First-principles data

Compound, Space group, Case, Method, Computed bandgap [eV], experiment
Mg2CdZnS4, I-42m, -, r2SCANh, 3.53, -
ScTiP, P4/nmm, -, r2SCAN, 0.00, -
Y4NiRh3, Pm, -, r2SCAN, 0.00, -
LiNbO3-type zinc metastannate, -, -, DD-r2SCANH with spin-orbit coupling, 4.16, band gap 3.4 eV
GeAs4Te8, F-43m, start: HSE06, GW (G₀W₀@HSE06), 0.30, -
spinel magnesium orthogermanate, -, -, evGW0, 6.94, "Mg2GeO4 (spinel, Fd-3m): optical gap 5.1 eV (film, spectroscopic ellipsometry)"
MgBeSi2P4, I-4, -, r2SCAN, 1.59, -
Sr2SiS4, P2_1/m, -, HSE06, 3.96, "band gap 4.35 eV (monoclinic P21/m, powder, diffuse reflectance)"
Ba3Al3N5, P-1, -, HSE06, 2.83, -
MgCdTe2, P-4m2, -, G0W0 with spin-orbit coupling, 2.62, -
GaBr (gallium(I) bromide), Cmcm, -, optB86b-vdW, 1.44, -
Ti2Si2O7, C2/m, -, HSE06, 3.16, -
Ba3RuO6, P21/c, -, HSE06, 1.36, -
BiNb3O9, P2_1, no spin, r2SCANh, 3.77, -
MgBe8Cd7Si16As32, I-4, -, r2SCANh, 1.95, -
RbCuTe2, P2_1/c, -, r2SCAN+rVV10, 0.55, -
BaMnO4, Pnma, -, HSE06, 1.88, -
Ag2SiSe2S, Cmc2_1, -, r2SCAN+rVV10, 1.14, -
Bi4SnTe7, P-3m1, start: r²SCAN, GW (G₀W₀@r2SCAN), 0.64, -
RbC4O3N2H4Cl, P21/c, -, HSE06, 4.87, -
Ag3PO4 (silver phosphate), P-43n, -, an optimally tuned hybrid with spin-orbit coupling, 3.21, -
CsPaO3, Pm-3m, -, HSE06, 4.80, -
Bi2MgTiO6 (bismuth magnesium titanate), R3, -, G0W0 with spin-orbit coupling, 4.00, -
RbCu2I3, Cmcm, -, HSE06, 3.58, -